How well do first-principles methods describe C6H5IO (P21/c)?

Volume
- calculated, r2SCAN+rVV10: 11.21 Å³/atom
- experiment: 11.74 Å³/atom (300 K, diffraction)